Simulation summary

SnTiBa2O6 (space group Fm-3m, No. 225), neutral missing Ti atom, supercell size: 40 atoms / HISS / calculated largest energy gap near the Fermi level 3.989 eV / calculated ε(lowest unoccupied) − ε(highest occupied) 0.000 eV / total magnetization of the cell 4 μB / maximum spin magnetic moment on a single atom 0.475 μB
cubic CaSiO3 perovskite (space group Pm-3m, No. 221), substitutional Pd on the Si site, doped with 7.14% palladium / B1WC (remark: doubtful: the cells may differ in a second way, such as a distortion that only some of them made, so their differences needn't come from the stated change) / calculated largest energy gap near the Fermi level 3.236 eV / calculated ε(lowest unoccupied) − ε(highest occupied) 3.236 eV
HfO2 (space group Pca21) / evGW@r2SCAN / calculated largest energy gap near the Fermi level 6.588 eV / calculated ε(lowest unoccupied) − ε(highest occupied) 6.588 eV; vs experimental value: HfO2 (phase not stated): band gap 5.9 eV
Cu4Sc4PO7 (space group P-3m1, No. 164), pair in the far arrangement / HSE06 (remark: doubtful: the run may have ended in a false, metastable or unconverged electronic or spin state) / calculated largest energy gap near the Fermi level 2.098 eV / calculated ε(lowest unoccupied) − ε(highest occupied) 0.000 eV / total magnetization of the cell 0.500 μB / maximum spin magnetic moment on a single atom 0.089 μB
chalcopyrite CuBSe2, substitutional Te on the Cu site, sublattice concentration 1/10 / HSE06 / calculated largest energy gap near the Fermi level 0.940 eV / calculated ε(lowest unoccupied) − ε(highest occupied) 0.892 eV / total magnetization of the cell 1 μB / maximum spin magnetic moment on a single atom 0.326 μB
CaMg2PBi (space group P3m1, No. 156) / HSE06 / calculated largest energy gap near the Fermi level 1.205 eV / calculated ε(lowest unoccupied) − ε(highest occupied) 1.205 eV
Ga2CaAs2 (space group P6_3/mmc, No. 194) / r2SCAN+D4 / calculated largest energy gap near the Fermi level 0.275 eV / calculated ε(lowest unoccupied) − ε(highest occupied) 0.275 eV
La2HfO5 (space group Cmcm), Zr substituting for La, 1 in 8 / HISS / calculated largest energy gap near the Fermi level 4.665 eV / calculated ε(lowest unoccupied) − ε(highest occupied) 0.855 eV / total magnetization of the cell 1 μB / maximum spin magnetic moment on a single atom 0.031 μB
6H-ZnS (space group P6_3mc, No. 186), substitutional Sb on the Zn site (site 2 of 3), sublattice concentration 1/18 / HSE06 / calculated largest energy gap near the Fermi level 1.364 eV / calculated ε(lowest unoccupied) − ε(highest occupied) 1.364 eV / total magnetization of the cell 1 μB / maximum spin magnetic moment on a single atom 0.359 μB; vs experimental value: undoped ZnS (6H, P63mc): band gap 3.84 eV
Mg2TeO5 (space group C2/c, No. 15), substitutional Zn on the Mg site, sublattice concentration 1/12 / HSE06 / calculated largest energy gap near the Fermi level 4.396 eV / calculated ε(lowest unoccupied) − ε(highest occupied) 4.396 eV
In3P2As (space group C2, No. 5), neutral missing P atom (site 2 of 3), supercell size: 36 atoms / HSE06 / calculated largest energy gap near the Fermi level 0.572 eV
ordered In0.625Al0.375P0.375As0.625 (space group Pm, No. 6) / evGW0@r2SCAN / calculated largest energy gap near the Fermi level 1.548 eV / calculated ε(lowest unoccupied) − ε(highest occupied) 1.548 eV
ScAl3N4 (space group Amm2), neutral O interstitial, 64-atom cell / WC / calculated largest energy gap near the Fermi level 2.577 eV / calculated ε(lowest unoccupied) − ε(highest occupied) 2.577 eV
o-MnLuO3, substitutional Pb on the Mn site, doped with 25% lead / HSE06 / calculated largest energy gap near the Fermi level 1.231 eV / calculated ε(lowest unoccupied) − ε(highest occupied) 1.231 eV / total magnetization of the cell 11 μB / maximum spin magnetic moment on a single atom 3.449 μB; vs experimental value: undoped MnLuO3 (P63cm): band gap 1.1 eV (single crystal, onset of optical conductivity)
ordered In0.5Ga0.5S0.375Se0.625 (space group P3m1, No. 156), neutral missing Ga atom (next to 1 In and 3 S), supercell size: 48 atoms / r2SCAN+D3(BJ) (remark: doubtful: the moment doesn't fit the electron count, so bands are partly filled on this k-mesh) / calculated largest energy gap near the Fermi level 0.272 eV / calculated ε(lowest unoccupied) − ε(highest occupied) 0.000 eV
ZnCaRb2F6 (space group Fm-3m, No. 225), neutral missing F atom, supercell size: 40 atoms / HSE06 / calculated largest energy gap near the Fermi level 5.075 eV / calculated ε(lowest unoccupied) − ε(highest occupied) 1.598 eV / total magnetization of the cell 1 μB / maximum spin magnetic moment on a single atom 0.113 μB